DFT results

Crystal & Space group & Case & Method & Remark & Result & experimental value \\
\hline
CuPt-ordered In2AsSb & #160 & (11-20) slab, 8.9 Å slab & DFT-PBEsol & - & mean distance to the closest neighbouring atom 2.675 Å; distance between the top and bottom atomic planes of the slab 7.675 Å; shortest nearest-neighbor distance 2.622 Å & - \\
Cu7Zn & #10 & Cd_Cu (site 1 of 5), 1 in every 28 substituted & DFT-PBEsol & - & lattice parameter a 4.409 Å; b-axis length 2.579 Å; lattice parameter c 8.467 Å; average bond length at the dopant site (12 nearest neighbors) 2.633 Å; volumetric strain based on volume per atom 2.337 % & - \\
D0a Cu3Al & - & (100) slab, 6.4 Å slab & DFT (r2SCAN) & - & electronic DOS in a window of about ±0.2 eV centered on the Fermi energy 0.417 states/eV per atom & - \\
Sc2In2AlGa3O12 & #146 & - & DFT-PBE & - & computed energy band gap 2.82 eV & - \\
GeBi2Te4 & #166 & - & vdW-DF-C09 & - & V/N 32.2 Å³ per atom & volume 29.61 Å³/atom (diffraction) \\
Mn3Ir & #194 & (0001) slab, 6.0 Å slab & DFT-PBEsol & doubtful & mean distance to the closest neighbouring atom 2.406 Å; distance between the top and bottom atomic planes of the slab 3.930 Å; shortest nearest-neighbor distance 2.376 Å & - \\
InGaBi2 & #156 & - & DFT-PBE & without LO-TO splitting & highest optical phonon frequency at Γ 167 cm^-1 & - \\
PtNiGe & #59 & (100) slab, 5.6 Å slab & DFT (r2SCAN) & - & electronic DOS in a window of about ±0.2 eV centered on the Fermi energy 0.539 states/eV per atom & - \\
GaBP2 & #160 & (11-20) slab, 3.5 Å slab & MACE-MPA-0 (machine-learned potential) & - & E_surf 0.48 J m-2 & - \\
TiAu2 & #139 & - & DFT-PBE & - & V/N 17.3 Å³ per atom & volume 16.74 Å³/atom (diffraction) \\
wurtzite LiF & #186 & S_F, 1 in every 18 substituted & PBEsol+D3(BJ) & - & net μ_spin per cell 1 μB; highest spin moment of any atom 0.435 μB & - \\
AlTaO4 & Pbcn & - & DFT-PBE & - & V/N 10.2 Å³ per atom & volume 10.06 Å³/atom (diffraction) \\
NaSnSb & #186 & Vac_Sn^{0}, 24-atom simulation cell & DFT (r2SCAN) & - & mean radial displacement of the defect's first coordination shell (positive outward) -0.289 Å; maximum host-atom displacement 0.460 Å & - \\
Pt2SSe2Te & Cm & neutral Te vacancy, 36-atom cell & DFT-PBEsol & - & mean radial displacement of the defect's first coordination shell (positive outward) -0.021 Å; maximum host-atom displacement 0.122 Å & - \\
VPd3Ni2Si3 & Amm2 & - & SevenNet-l3i5 (machine-learned potential) & - & bulk elastic modulus 183 GPa & - \\
InAl2P3 & #156 & Vac_Al^{0} (site 2 of 2), 24-atom simulation cell & RPBE & doubtful: the moment doesn't fit the electron count, so bands are partly filled on this k-mesh & computed maximum gap around the Fermi energy 1.282 eV; computed energy gap between occupied and unoccupied states 0.000 eV & - \\
In6SbAs2P3 & P31m & - & GFN1-xTB (tight binding) & - & aggregate shear-wave velocity V_S 1.841 km s⁻¹; Debye characteristic temperature from elastic data 203.1 K & - \\
MnAs & #62 & - & DFT-PBEsol & - & V/N 13.6 Å³ per atom & - \\
PbNbO3 & #221 & - & DFT (LDA) & - & electronic DOS in a window of about ±0.4 eV centered on the Fermi energy 0.375 states/eV per atom; G_VRH 44.39 GPa; Hill Young's modulus E_H 124.5 GPa; c11 392.6 GPa; c12 124.3 GPa; c44 16.40 GPa & - \\
Hg2Sb2Se5S & - & two-dimensional crystal & DFT-PBE & - & m_e* 0.17 m_e & - \\
InSb & #63 & Sb_In^{0} (site 1 of 2), Sb-rich environment, 24 atoms per supercell & DFT-PBE & - & defect formation enthalpy ΔH_f 0.25 eV & - \\
β-cristobalite SiO2 & #227 & - & r²SCAN+rVV10 & - & computed energy band gap 5.83 eV & SiO2 (phase not stated): band gap 9.0 eV (300 K) \\
monoclinic Ga2S3 & #9 & (010) slab, 9.6 Å slab & CHGNet 0.3.0 (machine-learned potential) & - & E_surf 0.21 J m-2 & - \\
thortveitite-type Mg2As2O7 & #12 & P_O (site 2 of 3), 14.3% P doping & DFT-PBE & - & lattice parameter a 8.373 Å; b-axis length 8.409 Å; lattice parameter c 5.332 Å; average bond length at the dopant site (2 nearest neighbors) 2.297 Å; volumetric strain based on volume per atom 21.03 % & - \\